Calculated properties

- InPdSr [P31m], neutral Sr vacancy defect, supercell of 27 atoms: DFT (PBEsol) mean outward shift of the defect site's first shell of neighbours -0.040 Å, largest shift of a host atom 0.201 Å
- Al4Fe5Si(110) surface [P4/mmm], 8.0 Å thick layer: vdW-DF2 (remark: doubtful: it includes the strain energy of another functional's geometry) surface energy 1.58 J/m2
- Ca2AgZn4Ge3 [P-4m2], neutral Ge vacancy (5-fold site), 30-atom cell: DFT (r2SCAN) density of states within about 0.4 eV of the Fermi level 0.239 states/eV per atom
- Ni4PtU [R3m]: MACE-MPA-0 (machine-learned potential) bulk modulus 175 GPa
- Hf6NiTe2 [P31m], P atom occupying a Te lattice site, 1-in-6 replacement: HSEsol density of states within about 0.4 eV of the Fermi level 0.448 states/eV per atom
- CrNiP2Sr [I-4m2], neutral Cr vacancy defect, 25-atom supercell, referenced to the pure elements: DFT (r2SCAN) (remark: doubtful) formation energy -0.42 eV
- Al3Ni2Sc [P6_3/mmc], Au atom occupying a Ni lattice site, 1-in-16 replacement: hybrid DFT (HSE06) (remark: doubtful: it includes the strain energy of another functional's geometry) substitution energy 0.64 eV
- Ca2BiAsO6 [Cmc21]: DFT (r2SCAN) lattice constant a 8.898 Å, lattice constant b 11.92 Å, lattice constant c 5.570 Å, density 5.173 g/cm³, mean distance to the nearest neighbour 1.971 Å; vs experiment: a = 8.885, b = 11.972, c = 5.545 Å (diffraction, on the paper's own axes)